Computed values

Mn2CuSn (Ama2) by rev-vdW-DF2 (remark: doubtful: it includes the strain energy of another functional's geometry) → formation energy 0.14 eV per atom
RuRhGa2 (Fm-3m), neutral Ru vacancy, 32-atom cell, from the pure elements by MACE-MPA-0 (machine-learned potential) → formation energy 0.46 eV
SiAl₂ (P3̄m1), (101̄0)-oriented surface, 17.2 Å film by PBE+D3 → work function 4.35 eV
InGaS2 (P63mc), Pb substituting for Ga, 25% Pb by r2SCAN+D3(BJ) → lattice constant a 3.748 Å, mean distance from the doped site to its 4 nearest neighbours 2.846 Å
CoCuSn₂ (P3̄m1) by DFT (PBEsol) → lattice constant a 3.974 Å, lattice constant c 5.043 Å, density 8.666 g/cm³, mean distance to the nearest neighbour 2.545 Å, shortest distance between two atoms 2.522 Å
H₂NiO₂ (P3̄m1), two-dimensional (2D) nanosheet, 1 layer by LDA+U → theoretical band gap 1.88 eV; vs measured: bulk H2NiO2 (P-3m1): band gap 3.5 eV (powder, UV-Vis diffuse reflectance edge)
ZrTiO₄ (I4₁md) by DFT (PBE) → formation energy -3.21 eV per atom; vs measured: ZrTiO4 (Pbcn): formation enthalpy -2024.1 kJ/mol (298 K)
LiHg3 (P63/mmc), Cu substituting for Li, under +1.2% of biaxial strain in the (0001) plane, 1 in 6 by DFT (PBEsol) → substitution energy 1.66 eV